{"compound": "Ti₂NbCo₈Cu", "space_group": "#25", "system": "-2% biaxial strain parallel to (001)", "method": "DFT-PBEsol", "V/N [A^3/atom]": 11}
{"compound": "LiInTe₂ (lithium indium telluride)", "space_group": "#156", "method": "DFT-PBEsol", "V/N [A^3/atom]": 32}
{"compound": "γ-CuBr", "space_group": "F-43m", "system": "+1% biaxial strain in the (111) plane", "method": "DFT-PBEsol", "V/N [A^3/atom]": 22, "observed": "unstrained CuBr (F-43m): volume 23.09 Å³/atom (diffraction)"}
{"compound": "NbC (niobium carbide)", "space_group": "#216", "system": "+0.75% axial strain in the [111] direction", "method": "PET-OMat-S (machine-learned potential)", "V/N [A^3/atom]": 14, "observed": "unstrained NbC (Fm-3m): volume 11.16 Å³/atom (diffraction)"}
{"compound": "Zn₈S₂Se₃Te₃", "space_group": "#25", "method": "DFT-PBE", "V/N [A^3/atom]": 22}
{"compound": "GeSi₅N₈", "space_group": "#82", "system": "+1% biaxial strain parallel to (110)", "method": "PET-OMAD-S+D3(BJ) (machine-learned potential)", "V/N [A^3/atom]": 10}
{"compound": "Zn₂SeTe", "space_group": "#156", "system": "under 8 GPa pressure", "method": "Stillinger-Weber (force field)", "V/N [A^3/atom]": 24}
{"compound": "SrGaSi₂", "space_group": "#123", "system": "under 0.5 GPa pressure", "method": "DFT-PBE", "V/N [A^3/atom]": 21}